Crystal; Symmetry; System; Theory; Cell volume per atom [Å³/atom]; measured
YMo4N5; C2/m; -; r²SCAN; 10.9; -
Sr3NiO4; Pmmm; -; r2SCAN+U; 14.9; -
FeHfZrS5; P4/nmm; -; r2SCAN+rVV10; 19.4; -
In2MoO3; P3; -; r²SCAN; 16.6; -
LaGeNbSe5; P21; -; r2SCAN+rVV10; 25.5; -
Ba2CrRuO6; P63mc; -; r²SCAN; 13.3; -
columbite magnesium niobate; -; -; r²SCAN; 11.3; volume 11.31 Å³/atom (diffraction)
TiBe; Pm-3m; -; r²SCAN; 12.6; -
BiB4N4; R-3m; -; vdW-DF3-opt2; 13.1; -
Ti2TcO6; Pbcn; -; r²SCAN; 10.5; -
NaRuO3; Pnma; -; HSE06; 10.6; -
Na3BiO4; P2/c; -; r²SCAN; 12.9; volume 13.08 Å³/atom (diffraction)
Ba2Fe3O6(O2); C2; -; r2SCAN+U; 18.7; -
NaFeGa4O8; Pm; -; r2SCAN+U; 10.7; -
YCo3Si; I4mm; -; r²SCAN; 14.7; -
Cd3Cr9AsS15; Pm; -; r²SCAN; 19.2; -
InTaO2; R-3; -; r²SCAN; 17.2; -
CsPO3; C2221; -; r2SCAN0; 19.1; -
AcSbS3; P21/c; -; r2SCAN+rVV10; 25.5; -
ZrNiCu; Cmcm; no spin; r²SCAN; 14.8; -
MnMo2O4; Ima2; -; HSE06; 11.2; -
ScVWO7; P21/c; -; r2SCAN+rVV10; 12.5; -
BaAgZnO3; Cmcm; -; r²SCAN; 16.4; -
Cu2C; Cmmm; -; r²SCAN; 11.1; -
SrTiInSi2; P21/m; -; r²SCAN; 21.5; -
gold(I) sulfide; P4/nmm; treated as non-magnetic; r2SCAN+rVV10; 22.5; Au2S (Pn-3m): volume 21.09 Å³/atom (diffraction)
ThNi2; Cmmm; treated as non-magnetic; r²SCAN; 18.1; ThNi2 (P6/mmm): volume 17.50 Å³/atom (diffraction)
PbSnPo2; R-3m; -; r2SCAN+rVV10; 35.1; -
InGe2; P-3; -; r²SCAN; 25.3; -
lanthanum oxide; Pnma; -; r²SCAN; 15.8; La2O3 (Ia-3): volume 18.62 Å³/atom (diffraction)
HfMoRu; P2/m; -; r²SCAN; 16.4; -
V7Mn8Si; R-3m; -; r²SCAN; 13.1; -